Calculated properties

MoCaO4 in No. 88 / PET-OMat-S+D3(BJ) (machine-learned potential) / volume per atom: 13.0 Å³ per atom; vs experimental value: volume 12.98 Å³/atom (diffraction)
(110)-oriented fluorite-type CuAl2 surface, 4.1 Å thick film / r2SCAN / surface energy: 1.39 J/m^2
AuSb2 in Pa-3, (001) surface, 13.3 Å film / PBE / work function φ: 4.38 eV
1T-TiSe2 in No. 164, neutral copper interstitial, -3.6% biaxial (0001) strain, 27-atom supercell, Ti-rich conditions / rev-vdW-DF2 (remark: doubtful: it includes the strain energy of another functional's geometry) / E_f: 0.61 eV